Calculations on alpha-yttrium dicarbide (uniaxial [110] strain of +2%) with N12 yield a frequency of the lowest Γ-point optical mode (negative values denote imaginary frequencies) of 294.8 cm-1.
With HSE, we obtain for orthorhombic ordered Ga0.25Al0.75P0.75Sb0.25 (Amm2, No. 38) (fixed GaAl3P3As cell) a calculated VBM–CBM gap of 0.78 eV.
With WC, we obtain for rhombohedral CrTiCN (R3m, No. 160) (at 7.5 gigapascals) a D(E) averaged from about 0.2 eV below to about 0.2 eV above E_F of 0.702 states/eV per atom, an average band velocity magnitude at E_F of 2.563 10⁵ m/s, a spin polarization near the Fermi level of 44.79 % and a largest atomic spin magnetic moment of 1.732 μ_B.
Experimentally, unstrained NiAl (Pm-3m) has a volume of 11.96 Å³/atom (diffraction). With mBEEF, we obtain for B2 nickel monoaluminide (Pm-3m, No. 221) (uniaxial [110] strain of +2%) a mean atomic volume of 11.7 Å³ per atom.
Calculations on triclinic InAl2Ga3N6 (P1, No. 1) with optB88-vdW yield an effective mass of electrons of 0.21 m_0.
Calculations on trigonal CsLiHgF6 (P312, No. 149) with GGA-PBEsol yield an enthalpy of formation of -1.79 eV atom⁻¹.
With DFT-LDA, we obtain for tetragonal MgLa2Y (P4mm, No. 99) ((001) in-plane biaxial strain of -1.6%) a D(E) averaged from about 0.2 eV below to about 0.2 eV above E_F of 1.218 states/eV per atom, an average band velocity magnitude at E_F of 2.843 10⁵ m/s, an energy relative to the unstrained structure of 1.598 meV/atom and an average in-plane stress (σ_xx + σ_yy)/2 (tensile > 0) of -0.508 GPa.
Calculations on orthorhombic ScTi (Pmma, No. 51) with r2SCAN-L yield a D(E) averaged from about 0.4 eV below to about 0.4 eV above E_F of 1.454 states/eV per atom.
Calculations on tetragonal ordered Ga0.75Al0.25N (I-42m, No. 121) (uniaxial [001] strain of -1.5%) with GFN1-xTB (tight binding) (remark: without LO-TO splitting) yield a highest Γ-point phonon frequency of 516 cm-1.
With GGA-PBEsol, we obtain for tetragonal SrPt2As2 (I4/mmm, No. 139) a resistivity ρ at 300 K of 25.4 μΩ cm.
Calculations on monoclinic TiCr5 (C2/m, No. 12) ((010) in-plane biaxial strain of -1.6%) with WC yield a mean atomic volume of 11.7 Å³ per atom.
With r²SCAN, we obtain for monoclinic Au2AsPSe8 (C2, No. 5) (remark: doubtful) an average high-frequency dielectric constant of 10.38 and a zero-frequency electronic refractive index (directional average) of 3.222.